## β-HGaO2 (space group Pmn21)
r²SCAN results
formation energy: -1.73 eV/atom
experiment: HGaO2 (Pnma): formation enthalpy -705.1 kJ/mol (powder, from solubility measurements and heat-capacity entropy)

## ordered BaSe0.75S0.25 (space group Pm-3m)
LDA results
formation energy: -2.28 eV/atom